{"formula": "LiO8TmW2", "sg": "P2/c, no. 13", "case": "ISPIN = 1", "xc": "r2SCAN", "remark": "4f levels left out", "calculated min. direct gap [eV]": 4.18}
{"formula": "one-dimensional long-period superstructure Cu3Pd", "sg": "P4/mmm, no. 123", "xc": "r²SCAN-L", "volume per atom [A^3/atom]": 12.7, "observed": "Cu3Pd (P4mm): volume = 12.61 Å³/atom (diffraction)"}
{"formula": "Cu2In2S3Se", "sg": "C2, no. 5", "xc": "HSE06", "heat of formation [eV per atom]": -0.62}
{"formula": "Ag16AlB15Se32", "sg": "I-4, no. 82", "xc": "r²SCANh", "calculated electronic band gap [eV]": 2.67}
{"formula": "CaNb3O6", "sg": "Immm, no. 71", "xc": "HSE06", "calculated min. direct gap [eV]": 0.53, "calculated SOC-corrected band gap [eV]": 0.50, "crystal density [g/cc]": 5.70, "energy above the lowest-energy combination of other phases [meV per atom]": 23}
{"formula": "MgPRb", "sg": "P4/nmm, no. 129", "case": "carriers: holes", "xc": "HSE06", "smallest principal hole effective mass (HSE06) [m_0]": 0.74, "HSE06 hole effective mass along the heaviest direction [m_0]": 6.80, "assured hole DOS mass mdh calculated with the HSE06 hybrid functional [m_0]": 1.56, "hole Fermi surface complexity factor (HSE06)": 1.8, "assured hole Fermi surface complexity factor (HSE06)": 1.8, "minimum vertical separation between the two highest valence bands near the VBM (HSE06) [eV]": 0.04}
{"formula": "L10 iron palladium", "sg": "P4/mmm, no. 123", "xc": "r2SCAN", "K0 [GPa]": 179}
{"formula": "IrSb32Sm16Zn7", "sg": "I-42m, no. 121", "xc": "r²SCAN+rVV10", "modulus of rigidity (G) [GPa]": 37, "Young's modulus E [GPa]": 93}
{"formula": "(1 1 0) low-temperature Al11Mn4 surface", "xc": "r2SCAN", "surface energy γ [J/m2]": 1.47}
{"formula": "(1 0 0) Ba4In6O13 surface", "sg": "Iba2, no. 45", "xc": "r2SCAN", "ionization potential (IP) [eV]": 5.51}
{"formula": "Se2Ta5", "sg": "I4/mmm, no. 139", "xc": "vdW-DF3-opt2", "volume per atom [A^3/atom]": 18.7}
{"formula": "Nb6PtCu", "sg": "Pm-3", "xc": "PBEsol", "magnetic moment per atom [μB/atom]": 0.00}
{"formula": "(0 0 1) La3N6Ta2 surface", "sg": "I4/mmm, no. 139", "xc": "r2SCAN", "electron work function [eV]": 1.76}
{"formula": "scheelite-type lead tungstate", "sg": "I41/a, no. 88", "xc": "HSE06 with spin-orbit coupling where it matters, at 300 K", "electron density-of-states effective mass (HSE06) [m_0]": 3.96}
{"formula": "VBe8Sn7As16", "sg": "I-4", "xc": "r2SCAN", "volume per atom [A^3/atom]": 21.9}
{"formula": "Zr5Ge3", "sg": "P63/mcm", "case": "(0001) surface", "xc": "PBEsol", "electron work function [eV]": 3.38}